Calculated properties

Mg5Pd (P4/mmm); r2SCAN; volume 20.2 Å3/atom
ZnMg2BN3 (P-6m2); HSE06; theoretical direct gap Eg^dir 2.12 eV
Na2Sm3O10B3 (Cm); r2SCAN; volume 13.0 Å3/atom
ThNiAl (P-62m); r2SCAN; electrical resistivity of a square nanowire 8 nm wide at 300 K (r2SCAN) 41.6 μΩ·cm
TiLi5B4 (R-3m); r2SCAN; volume 13.4 Å3/atom
Be2Ir (I4/mmm); PBEsol; volume 9.9 Å3/atom
cubic ZrSrO3; HSE06; theoretical band gap 4.88 eV
W3Sr2Rb2O12 (R-3m); r2SCAN; theoretical direct gap Eg^dir 2.92 eV
Al2PdNi2 (I4/mmm); r2SCAN; volume 12.4 Å3/atom
orthorhombic Y(CO3)(OH); G0W0 from r²SCAN (with r²SCAN's spin-orbit coupling added); theoretical direct QP gap (G₀W₀+SOC) 8.75 eV; theoretical ΔEg (direct minus fundamental, SOC-corrected G0W0) 0.00 eV
Cs2W2O7 (Cmce); r2SCAN; volume 20.7 Å3/atom
Ag2SeO4 (P31m); rev-vdW-DF2; volume 22.1 Å3/atom; vs experiment: Ag2SeO4 (Fddd): volume = 14.60 Å³/atom (diffraction)
TlAuPd2 (I4/mmm); r2SCAN; total magnetic moment per atom 0.00 μB/atom
ZnSbAs (Pna21); r2SCAN; formation energy -0.13 eV atom⁻¹
SeO2 (P212121); r²SCAN+rVV10; calculated density 4.26 g cm⁻³; energy above the convex hull of competing phases 24 meV/atom; cohesive energy 3.53 eV atom⁻¹; vs experiment: SeO2 (downeyite, P42/mbc): density = 4.161 g/cm³ (X-ray)
Hg3Se2Br2 (Pmc21); a calculation of effective masses (r²SCAN on HSE06+D3's structure, without spin-orbit coupling); avg. mh* 0.48 m_0; conduction-band density of states effective mass 0.08 m_0; effective electron mass mn* in the direction of lowest mass 0.06 m_0; electron effective mass in the heaviest direction 0.15 m_0; splitting between the lowest and next conduction bands at the conduction band minimum 1.37 eV; hole density-of-states effective mass 1.03 m_0